Computed values

LDA run on CoPt2Ni (space group P3m1) finished: net moment = 0.8 μB/atom
optB88-vdW run on cesium hexafluoroniobate (space group R-3) finished: volume = 18 Å³/atom; vs lab value: volume = 18.22 Å³/atom (diffraction)